## orthorhombic FeNbO₄ (Pnc2), in the ScNbO₄ lattice
PBEsol results
remark: without LO-TO splitting
ω_max(Γ): 762 cm-1
measured: unstrained FeNbO4 (monoclinic, ordered wolframite type, P2/c): highest zone-centre phonon = 818 cm⁻¹ (powder, Raman)

## rhombohedral Sn₂TiSe₆ (R3̄)
r²SCAN+D3(BJ) results
remark: without LO-TO splitting
ω_max(Γ): 261 cm-1

## rhombohedral KNa₂Ag₃SbP (R3m)
r²SCAN results
remark: without LO-TO splitting
ω_max(Γ): 313 cm-1

## rhombohedral ScInS₂ (R3̄m)
WC results
remark: without LO-TO splitting
ω_max(Γ): 317 cm-1

## tetragonal PtAg₃ (P4/mmm)
PET-OMAD-S (machine-learned potential) results
remark: without LO-TO splitting
ω_max(Γ): 182 cm-1

## trigonal Pt₃Se₄Te₂ (P3m1)
r²SCAN+D3(BJ) results
remark: without LO-TO splitting
ω_max(Γ): 218 cm-1

## tetragonal ZnMnP (P4/nmm)
HSE06 results
remark: doubtful: it relaxed to a cell whose proportions differ from the given one's by over 8%; without LO-TO splitting
ω_max(Γ): 364 cm-1

## tetragonal Sc₂ZnAl (P4/mmm), +1% biaxial strain parallel to (110)
PBEsol results
remark: without LO-TO splitting
ω_max(Γ): 272 cm-1